In experiments on As2O5 (P212121), the volume is 12.07 Å³/atom (diffraction). We ran BEEF-vdW on As2O5 (P212121) and found that its average volume per atom is 12.8 Å3/atom.
Experimentally, SiP2O7 (P21/c) has a volume of 10.88 Å³/atom (diffraction). When cubic SiP2O7 (Pa-3) is calculated with PBE0, the average volume per atom is 11.3 Å3/atom.
In the lab, MnSO4 (Cmcm) shows a volume of 12.09 Å³/atom (diffraction). We ran DFT (LDA) on MnSO4 (Cmcm) and found that its average volume per atom is 11.4 Å3/atom.
When YNi2B2C (I4/mmm) is calculated with r2SCAN0, the average volume per atom is 10.5 Å3/atom.